Formula  Symmetry  Case  Functional  Remark  Result  experiment
InGa2Al3N6  P3m1  -  DFT-LDA  -  formation energy from the elements -1.12 eV per atom  -
PtIn2  I4/mcm  -  hybrid DFT (HSE06)  -  theoretical electronic band gap 0.00 eV  -
hcp elemental silver  -  -  DFT (r2SCAN)  -  volume 17.3 Å^3/atom  volume 17.81 Å³/atom (diffraction)
Zn2ZrTi  P4mm  on the lattice of Mg2ZrTi  hybrid DFT (HSE06)  -  theoretical electronic band gap 0.00 eV  -
TiPt2Se4Te2  P-3m1  under uniaxial strain of +2% in the [11-20] direction, other dimensions fixed  HSE06+D3(BJ)  -  DOS near EF (about ±0.2 eV) 0.174 states/eV per atom; spin polarisation in the vicinity of the Fermi level 54.62 %; largest local spin magnetic moment μ_spin 0.312 Bohr magnetons; strain energy 3.739 meV per atom; uniaxial stress (tension positive) 2.917 GPa  -
BaRh2GaAs  I4mm  +1% biaxial strain in the (100) plane  SevenNet-0 (machine-learned potential)  -  strain energy 0.945 meV per atom; average in-plane stress (tensile positive) 0.695 GPa  -
RuCu  P4/nmm  -  DFT (r2SCAN)  -  volume 12.7 Å^3/atom  -
V2Nb2CN3  P4mm  -  HSEsol  -  volume 9.5 Å^3/atom  -
RuAl2  I4/mmm  -  N12  without LO-TO splitting  highest Γ-point phonon frequency 448 cm⁻¹  -
Li2Bi2O2SSe  P4mm  -  DFT-LDA  -  direction-averaged hole mass mh (harmonic mean) 0.758 m_e  -
bismuth copper oxysulfide  P4/nmm  -  DFT (r2SCAN)  -  lowest zone-center optical phonon frequency (negative if imaginary) 42.14 cm⁻¹  -
Mg2ZnCdS4  I-4  -  LDA+U  -  direction-averaged hole mass mh (harmonic mean) 0.500 m_e; Hill-averaged shear modulus GH 21.70 GPa; Young's modulus (Voigt–Reuss–Hill average) 58.84 GPa; highest Gamma-point phonon wavenumber of the calculated cell 368.9 cm⁻¹; alloy formation enthalpy from the I-42d parent compounds MgZnS2 and MgCdS2 2.593 meV per atom; Poisson's ratio (Hill) 0.356  -
PdSn2  Fm-3m  uniaxial strain ∥ [001]: -1.5%  PET-OMAD-S (machine-learned potential)  without LO-TO splitting  highest Γ-point phonon frequency 140 cm⁻¹  -
In7NP6  R3m  -  MS-B86bl  -  theoretical electronic band gap 0.00 eV  -
SrSnF6  R-3  -  r2SCAN0  -  theoretical electronic band gap 9.56 eV  -
SrAcAlO4  I4mm  -  HSE06+BSE  -  index of refraction at 589 nm (excitons included) 2.085  -